When MoSn4 (I-42m) is calculated with PBEsol, the calculated electronic band gap is 0.00 eV.
We ran PBEsol+D3 on La2Li3AlPb4 (P-4m2) and found that its electronic DOS in a window of about ±0.2 eV centered on the Fermi energy is 0.144 states/eV per atom.
When B2CS (I-42d, tetragonal) is calculated with HSE06, the average volume per atom is 8.7 A^3/atom.
When Pd2TeSeS2 (P1) is calculated with r2SCAN, the calculated Eg^dir is 0.810 eV.
When ordered NiMoSi1.5Ge0.5 (P4mm, tetragonal) is calculated with PET-OMat-S (machine-learned potential), the bulk modulus B0 is 168 GPa.
We ran evGW0@r²SCAN on Ca2GeF8 (C2/m, monoclinic) and found that its calculated Eg^dir is 10.80 eV.
When Pd8Te (I4/mmm, tetragonal) ([110] axis strained uniaxially by +2.25%) is calculated with r2SCAN, the mean transverse normal strain is -1.032 %.
We ran B3PW91 on BeHg3SeTe3 (Amm2, orthorhombic) (under 1 GPa) and found that its calculated Eg^dir is 0.902 eV and its median of the energy distribution of optical transitions is 4.445 eV.
When Hf3MoN3 (R3m) is calculated with PET-MAD-S 1.6 (machine-learned potential), the single-crystal elastic constant C44 is 100.7 GPa, the Voigt-Reuss-Hill Poisson ratio ν_VRH is 0.294, the polycrystalline P-wave velocity is 5.146 km/s, the polycrystalline shear wave velocity is 2.780 km/s and the Debye temperature derived from elastic moduli is 397.1 K.
We ran Stillinger-Weber (force field) on HgS (mercury(II) sulfide) (P42/mnm, tetragonal) and found that its average volume per atom is 27.1 A^3/atom. When HgS (F-43m) is measured, the volume is 25.05 Å³/atom (diffraction).
When wurtzite zinc monosulfide (P63mc, hexagonal) (+1.5% (11-20) biaxial strain) is calculated with PBEsol, the a-axis lattice constant is 3.812 Å, the c lattice constant is 6.299 Å, the D_calc is 4.138 g/cm3, the average nearest-neighbor distance is 2.328 Å, the shortest center-to-vertex distance in the Zn coordination polyhedron is 2.328 Å and the distance from Zn to its farthest first-shell neighbor is 2.343 Å. In experiments on unstrained ZnS (wurtzite 2H, P63mc), the density is 4.09 g/cm³ (X-ray density). In experiments on unstrained ZnS (wurtzite, P63mc), a = 3.82, c = 6.26 Å (300 K).
When MgZn2O3 (I-4m2) is calculated with PBEsol, the formation energy per atom is -1.89 eV per atom.